Computed values

At the WC level, ReMoAu10 intermetallic (space group Imm2) shows a density of states within about 0.4 eV of the Fermi level of 0.689 states/eV per atom, a spin polarisation near the Fermi level of 7.84 % and a largest spin moment on one atom of 1.108 μB.
At the HSE12+SOC level, the (11-20) surface of Sc3GeS2 (space group P-3m1) (7.4 Å film) shows a work function of 3.59 eV.
According to r2SCAN-L, Pd3Au3Ag3In4Sn2 (space group R3) (remark: doubtful: it includes the strain energy of another functional's geometry) has an energy of mixing from PdAuAgSn2 and PdAuAgIn2 in the P3m1 structure of -15.27 meV/atom.
At the HISS level, the (101) facet of titanium antimonide Ti3Sb (space group I4/mcm) (9.3 Å film) shows a work function of 3.60 eV.
At the BLYP level, a neutral Ag-on-Pd antisite in Pd3Ag2S (space group P4132) (24-atom cell, from the pure elements) (remark: doubtful: it includes the strain energy of another functional's geometry) shows a defect formation energy of 1.01 eV.
According to vdW-DF2, Ag4In (space group I4/m) has a bulk modulus of 50 GPa.
According to r2SCAN+SOC, neutral antisite Au on the Mg sublattice in Ca3Mg2Au3 intermetallic (space group P6_3/mcm) (32-atom cell, from the pure elements) (remark: doubtful: it includes the strain energy of another functional's geometry) has a defect formation energy of -0.17 eV.
According to DFT (PBEsol), a H-on-O substitution (site 3 of 3) in MgSeO4 (magnesium selenate) (space group Pnma) (1 in 32) has a net spin moment of the cell of 1 μB and a largest spin moment on one atom of 0.295 μB.
At the PET-OMat-S (machine-learned potential) level, Ag2Ga2TeSe3 (space group P1) shows an elastic Debye temperature of 165.4 K.
At the DFT-LDA level, Ga2AlB2P5 (space group Cm) (remark: doubtful: it includes the strain energy of another functional's geometry) shows an energy of formation of -0.30 eV per atom.
According to r2SCAN+D3(BJ), Al2Ga2TeSeS2 (space group Cm) has a volume of 24.7 Å³ per atom.
At the HSE06 hybrid DFT level, Y2HfZrZn12 intermetallic (space group P-6m2) (remark: doubtful: it includes the strain energy of another functional's geometry) shows an energy of formation of -0.27 eV per atom.
At the DFT (PBEsol) level, the tungsten manganese boride W2MnB2 (space group P4/mbm) (remark: not the ground state) shows a lattice constant a of 5.739 Å and a lattice constant c of 3.155 Å. As measured, it has a = 5.786, c = 3.16 Å (diffraction).
At the r2SCAN meta-GGA level, a neutral Mn vacancy defect in MnFe2Ni intermetallic (space group P-6m2) (36-atom cell) shows a mean outward shift of the defect site's first shell of neighbours of 0.005 Å and a largest shift of a host atom of 0.046 Å.
According to HSE06 hybrid DFT, the (010) facet of PtPd5 intermetallic (space group C2/m) (12.4 Å film) has a work function of 4.93 eV.
At the DFT (PBEsol) level, the zirconium indium nitride Zr2InN (space group Cmcm) shows a lowest optical phonon at the zone centre (negative if imaginary) of 53.92 cm⁻¹.